Simulation summary

r2SCAN predicts that Na₂Hg(SO₄)₂ in C2/c, monoclinic has a V/N of 13 Å3/atom.

r2SCAN gives CsKNi(CN)₄ in C2/c, monoclinic a V/N of 19 Å3/atom. Experiment gives CsKNi(CN)4 (P-1) a volume of 21.97 Å³/atom (diffraction).